WSeTe (#186), (0001)-plane biaxial strain: -1.5% / PBE+D3(BJ) / volume: 21 Å^3/atom
CoNiB (#69), at 8 GPa / DFT-PBEsol / volume: 8 Å^3/atom
NbSiC2 (#115), ordered Pm structure with 67% unlike-atom pairs / DFT-PBE / volume: 12 Å^3/atom
scandium orthoaluminate (#161), (0001)-plane biaxial strain: -0.8% / PET-MAD-S 1.6 (machine-learned potential) / volume: 10 Å^3/atom [lab value: unstrained ScAlO3 (Pnma): volume = 9.30 Å³/atom (283 K, diffraction)]
strontium magnesium niobate (#164), [11-20] axis strained uniaxially by +0.5% / DFT-PBE / volume: 13 Å^3/atom
Te (P3221), at 4 GPa / AM05 / volume: 29 Å^3/atom [lab value: Te (P3221) at ambient pressure: volume = 33.77 Å³/atom (diffraction)]
ScAlN2 (#156), at 12 GPa / SevenNet-0 (machine-learned potential) (remark: doubtful: it relaxed to a cell whose proportions differ from the given one's by over 8%) / volume: 12 Å^3/atom
Ru2GeSi (#4), (001)-plane biaxial strain: +1.5% / DFT-PBEsol / volume: 14 Å^3/atom
TaWCo6 (#123), (001)-plane biaxial strain: -1.2% / EAM (force field) / volume: 12 Å^3/atom
Li2BiSbS4 (#51) / SevenNet-l3i5 (machine-learned potential) / volume: 22 Å^3/atom
InGa2As2P (#156) / WC / volume: 24 Å^3/atom
orthorhombic tridymite (silicon(IV) oxide) (#20), (001)-plane biaxial strain: +1.5% / rigid-ion Morse (force field) / volume: 16 Å^3/atom [lab value: unstrained SiO2 (C2221): volume = 15.08 Å³/atom (diffraction)]
CdZnS2 (#156), [1-100] axis strained uniaxially by -0.75% / Stillinger-Weber (force field) / volume: 22 Å^3/atom
ScIn2AlO6 (R3) / DFT-PBEsol / volume: 11 Å^3/atom
InSb (P4/mmm), started as Cmmm / DFT-PBEsol / volume: 27 Å^3/atom [lab value: InSb (F-43m): volume = 34.12 Å³/atom (diffraction)]
InGa2As3 (#44), [001] axis strained uniaxially by +1.5% / DFT-PBE / volume: 26 Å^3/atom
W2MoO9 (#164), (0001)-plane biaxial strain: +3% / PET-OMat-S (machine-learned potential) / volume: 15 Å^3/atom
Ti2RhAl3 (Pmm2) / MACE-MPA-0 (machine-learned potential) / volume: 15 Å^3/atom
NbVO4 (#65) / DFT-PBE / volume: 11 Å^3/atom
In3Al2As3P2 (#160) / PET-OMat-S (machine-learned potential) / volume: 26 Å^3/atom
cubic Ba2BiTaO6 (Fm-3m), +1.5% uniaxial strain along [001] / PET-MAD-S 1.6+D3(BJ) (machine-learned potential) / volume: 16 Å^3/atom
paramelaconite (Cu4O3), (001)-plane biaxial strain: +3.6% / MACE-MPA-0 (machine-learned potential) / volume: 13 Å^3/atom [lab value: unstrained Cu4O3 (I41/amd): volume = 12.09 Å³/atom (diffraction)]
Ru2Ge3 (#139) / DFT-PBE / volume: 15 Å^3/atom [lab value: Ru2Ge3 (Pbcn): volume = 14.68 Å³/atom (diffraction)]
GeSi5N8 (#82), (100)-plane biaxial strain: +1.5% / DFT-r2SCAN / volume: 10 Å^3/atom
Pb3SSeTe (#156) / DFT-r2SCAN / volume: 30 Å^3/atom
Sc2Ba2CuO6 (#139) / MACE-MPA-0 (machine-learned potential) / volume: 15 Å^3/atom
Hf2ZrNbO8 (Pmm2) / DFT-PBEsol / volume: 11 Å^3/atom
TiTaNbN3 (Imm2), +1% uniaxial strain along [010] / PET-MAD-S 1.6 (machine-learned potential) / volume: 10 Å^3/atom
lithium metaniobate (#9), at 12 GPa / DFT-PBEsol / volume: 10 Å^3/atom [lab value: LiNbO3 (R3c) at ambient pressure: volume = 10.62 Å³/atom (293 K, diffraction)]
LaAlO3 (Imma), at 4.5 GPa / PET-OMAD-S+D3(BJ) (machine-learned potential) / volume: 11 Å^3/atom [lab value: LaAlO3 (Pm-3m) at ambient pressure: volume = 11.08 Å³/atom (diffraction)]
SnPbGe2P2As2 (#8) / DFT-PBEsol / volume: 21 Å^3/atom
Mn3Co3Sn2 (P-4m2), -2.4% biaxial strain in the (001) plane / MACE-MPA-0 (machine-learned potential) / volume: 14 Å^3/atom